[r²SCAN+rVV10] PdBrCl (I4̄): enthalpy of formation = -0.56 eV atom⁻¹
[r2SCAN] NiRhPtGe (Fmmm): enthalpy of formation = -0.33 eV atom⁻¹
[r2SCAN] NaFeS₂ (I4̄2d): enthalpy of formation = -0.91 eV atom⁻¹
[HSE06] Zn₂Fe₃MoO₈ (Cm): enthalpy of formation = -1.70 eV atom⁻¹
[r²SCAN+rVV10] BaCaCl₄ (P2₁/c): enthalpy of formation = -2.90 eV atom⁻¹
[r2SCAN] Ni₄As₃Se₅ (R3): enthalpy of formation = -0.30 eV atom⁻¹
[r²SCAN+rVV10] Li₂CrF₆ (P4₂/mnm): enthalpy of formation = -3.03 eV atom⁻¹
[r²SCAN+D4] H₂PO₂Cl (P1): enthalpy of formation = -1.25 eV atom⁻¹
[r²SCAN+U] InMoF₆ (R3̄): enthalpy of formation = -2.81 eV atom⁻¹
[r²SCAN+U] Cs₂Li₃Mn₃O₈ (F222): enthalpy of formation = -1.67 eV atom⁻¹
[r2SCAN] Li₂Mg₂GeO₅ (Cmc2₁): enthalpy of formation = -2.38 eV atom⁻¹
[r²SCAN+rVV10] Cs₂BaBr₄ (Pbam): enthalpy of formation = -2.23 eV atom⁻¹
[r²SCAN+rVV10] Fr4Sb2S5 (Cm): enthalpy of formation = -0.99 eV atom⁻¹
[r²SCAN+U] NiTcO3 (P-31c): enthalpy of formation = -1.48 eV atom⁻¹
[HSE06] Rb₃NaW₂O₈ (P3̄m1): enthalpy of formation = -2.18 eV atom⁻¹
[r²SCAN+D4] La(OH)₃·H₂O (Pmn2₁): enthalpy of formation = -1.80 eV atom⁻¹
[r²SCAN+rVV10] Cs₂AgCuCl₆ (Fm3̄m): enthalpy of formation = -1.44 eV atom⁻¹
[r2SCAN] LuBC₂ (Pbam): enthalpy of formation = -0.20 eV atom⁻¹
[HSE06] CsK₃O₂ (R3̄m): enthalpy of formation = -0.93 eV atom⁻¹
[r2SCAN] Nd₂O₂(O₂) (C2/m): enthalpy of formation = -3.08 eV atom⁻¹
[r2SCAN] YbOs₂Si₂ (I4/mmm): enthalpy of formation = -0.68 eV atom⁻¹
[r2SCAN] Zr₅Cr₂H₁₃ (I4̄m2): enthalpy of formation = -0.46 eV atom⁻¹
[r2SCAN] Sr₂NiSi (C2/m), NSP calculation: enthalpy of formation = -0.38 eV atom⁻¹
[PBE] Ni2MnF6 (P312): enthalpy of formation = -1.88 eV atom⁻¹
[r²SCAN+U] Li₂Fe₂MoO₅ (P1̄): enthalpy of formation = -1.87 eV atom⁻¹
[r²SCAN+rVV10] HP-potassium triborate: enthalpy of formation = -2.62 eV atom⁻¹; vs lab value: K2B6O10 (phase not stated): formation enthalpy = -1107.4 kcal/mol, or -2.6679 eV/atom (polycrystal, 298 K, solution calorimetry)
[r²SCAN+rVV10] VCl₃ (vanadium(III) chloride) (R3̄): enthalpy of formation = -1.70 eV atom⁻¹; vs lab value: formation enthalpy = -580.7 kJ/mol (298 K)
[r2SCAN] Li2MoO4 (Pmn21), no spin: enthalpy of formation = -2.29 eV atom⁻¹; vs lab value: Li2MoO4 (R-3): formation enthalpy = -1520 kJ/mol, or -2.251 eV/atom (298.15 K, National Bureau of Standards evaluation of thermochemical measurements)
[r2SCAN] Zr₃Ti₂Sn₃ (P6₃/mcm): enthalpy of formation = -0.59 eV atom⁻¹
[r2SCAN] NiTl₇OF (P3̄m1): enthalpy of formation = -0.42 eV atom⁻¹
[PBE] Te (tellurium) (I4/mmm): enthalpy of formation = 0.07 eV atom⁻¹; vs lab value: Te (amorphous): formation enthalpy = 2.7 kcal/mol (298 K)
[r2SCAN] Pt₉B (P3̄1m): enthalpy of formation = -0.06 eV atom⁻¹